| formula | symmetry | case | theory | volume per atom [Å3/atom] | expt. |
|---|---|---|---|---|---|
| RbTl2Bi | Fm-3m, cubic | - | PBEsol | 33.3 | - |
| Ba3V2O7 | I4/mmm, tetragonal | - | PBE+U | 14.5 | - |
| Ru5Rh | C2/m, monoclinic | (001) plane strained biaxially by +0.8% | r²SCAN | 13.8 | - |
| YInN2 | P4/nmm, tetragonal | (001) plane strained biaxially by +0.75% | MACE-MPA-0+D3(BJ) (machine-learned potential) | 13.9 | - |
| ordered Sc0.8In0.2N | C2/m, monoclinic | (001) plane strained biaxially by -1% | PBEsol | 11.3 | - |
| In3P2As | I-4m2, tetragonal | - | PET-OMat-S (machine-learned potential) | 27.5 | - |
| Ag2ZnO2 | P21/c | - | vdW-DF-cx | 14.1 | - |
| LuMn2NiGa2 | P-62m | - | PBE | 15.9 | - |
| L10 CuNi | P4/mmm | - | PET-MAD-S 1.6 (machine-learned potential) | 10.8 | - |
| H2PbAlO2F3 | P-1, triclinic | - | PBE | 11.5 | volume = 11.03 Å³/atom (diffraction) |
| Ir7Ni | C2/m, monoclinic | - | TPSS | 13.9 | - |
| TiNb2N3 | I4/mmm, tetragonal | +2% uniaxial strain parallel to [110] | PET-OMat-S (machine-learned potential) | 10.8 | - |
| Hf2Ti6CN3 | C2/m, monoclinic | -1.5% uniaxial strain parallel to [100] | PBEsol | 13.0 | - |
| ordered Al0.75Ga0.25As | P-43m, cubic | (111) plane strained biaxially by -2.25% | MACE-MPA-0 (machine-learned potential) | 22.8 | - |
| t-Te | - | -1% uniaxial strain parallel to [1-100] | PBE+D3(BJ) | 32.0 | unstrained Te (P3221): volume = 33.77 Å³/atom (diffraction) |
| W2Mo | Fmmm, orthorhombic | - | EAM (force field) | 15.8 | - |